DFT results

* ilmenite-type ZnTiO3 [R-3]: a hybrid's calculation of manganese's light (HSE06 ΔSCF on r2SCAN+U's structure, scaled to measurement) Mn²⁺ photoluminescence (PL) energy 1.75 eV